Computed values

rock-salt barium sulphide, +2% uniaxial deformation along [001] by PBE -> calculated band gap E$_{g}$ 2.15 eV [experiment: unstrained BaS (Fm-3m): band gap = 4.0 eV]
Ti$_{2}$ZrPb$_{3}$O$_{9}$ (space group Cmmm) by PBEsol -> formation enthalpy -2.40 eV/atom
Sn$_{3}$GeSi$_{2}$ (space group P3m1) by PBE (remark: doubtful) -> G$_{VRH}$ 30.52 GPa, Young's modulus (Voigt–Reuss–Hill average) 76.64 GPa, elastic stiffness coefficient c$_{11}$ 95.26 GPa, elastic stiffness coefficient c$_{12}$ 39.24 GPa, elastic stiffness coefficient c$_{13}$ 22.93 GPa, elastic stiffness coefficient c$_{33}$ 110.1 GPa
BeHgS$_{2}$ (space group P$\bar{6}$m2) by r²SCAN+rVV10+SOC (remark: doubtful: it includes the strain energy of another functional's geometry) -> formation enthalpy -0.46 eV/atom
face-centered cubic hafnium metal by PBEsol (remark: doubtful) -> cell volume per atom 21.5 Å^3/atom [experiment: Hf (P63/mmc): volume = 22.38 Å³/atom (diffraction)]
rhombohedral BaTiO3 (space group R3m), -1.5% uniaxial strain along [0001] by GW (G0W0 from PBE) -> calculated band gap E$_{g}$ 4.13 eV [experiment: unstrained BaTiO3 (tetragonal, P4mm): band gap = 3.3 eV]
cotunnite (lead dichloride) by PBE0@PBE -> calculated band gap E$_{g}$ 5.51 eV [experiment: band gap = 4.86 eV (probably a direct gap, at an unstated temperature, from optical spectra, on microcrystals embedded in NaCl)]
Sc$_{4}$GeO$_{8}$ (space group C2/m) by SevenNet-l3i5+D3(BJ) (machine-learned potential) -> lowest q = 0 optical phonon frequency ν$_{opt}$ (minus sign if imaginary) 94.70 cm^-1
RbThCuS3 (space group Cmcm) by PBEsol (remark: doubtful) -> direction-averaged hole mass m$_{h}$ (harmonic mean) 0.949 m0
In2GaP3 (space group P3m1), +2.4% shear strain between [1-100] and [11-20] by PBE+D3(BJ) -> calculated smallest valence-to-conduction band gap at the same k-point 0.539 eV
BiCrO3 (space group R32), -3% uniaxial strain along [0001] by r²SCAN -> calculated band gap E$_{g}$ 1.02 eV [experiment: unstrained BiCrO3 (C2/c): band gap = 2.7 eV (approximate value)]
InAgAu$_{2}$ (space group P$\bar{6}$m2) by PBE+D3(BJ) -> formation enthalpy 0.01 eV/atom
Ga$_{4}$Fe$_{3}$YO$_{12}$ (space group C2) by PBE+U -> maximum site-projected spin moment 4.330 Bohr magnetons
MgSc2Al (space group Fm-3m) by r²SCAN -> cell volume per atom 20.8 Å^3/atom
Ag$_{3}$Ca$_{3}$As$_{2}$P (space group P$\bar{6}$) by PET-OMat-S+D3(BJ) (machine-learned potential) -> ΔE vs. P$\bar{6}$2m order -3.617 meV atom⁻¹
MoSiC2 (space group P3m1) by PET-MAD-S 1.6 (machine-learned potential) (remark: without LO-TO splitting) -> ω$_{max}$(Γ) 808 cm^-1
Sn$_{5}$C$_{4}$Ge (space group Imm2) by PET-MAD-S 1.6 (machine-learned potential) -> cell volume per atom 18.0 Å^3/atom
anatase titania, -0.75% equibiaxial strain in (001) by PBEsol -> ε$_{⊥}$ (normal to the (001) plane) 1.204 %
rock-salt rubidium chloride, +1.5% equibiaxial strain in (001) by PBE -> cell volume per atom 38.5 Å^3/atom [experiment: unstrained RbCl (Fm-3m): volume = 35.60 Å³/atom (diffraction)]
GeBi$_{2}$Te$_{4}$ (space group I$\bar{4}$m2) by PBEsol -> cell volume per atom 32.4 Å^3/atom [experiment: GeBi2Te4 (R-3m): volume = 29.61 Å³/atom (diffraction)]
Co4GeSi3 (space group R3), -3.6% biaxial strain in the (10-10) plane by MACE-MPA-0 (machine-learned potential) -> strain energy per atom 42.59 meV atom⁻¹, average of the two in-plane principal stresses (tension taken as positive) -17.62 GPa
indium orthoniobate (space group P$\bar{4}$m2) by optB88-vdW -> calculated smallest valence-to-conduction band gap at the same k-point 2.147 eV
SnSi$_{3}$O$_{8}$ (space group P2/m), -1.5% uniaxial deformation along [001] by r²SCAN -> calculated band gap E$_{g}$ 4.02 eV
GeSi2O6 (space group C2), +0.8% biaxial strain in the (100) plane by PBEsol -> cell volume per atom 13.2 Å^3/atom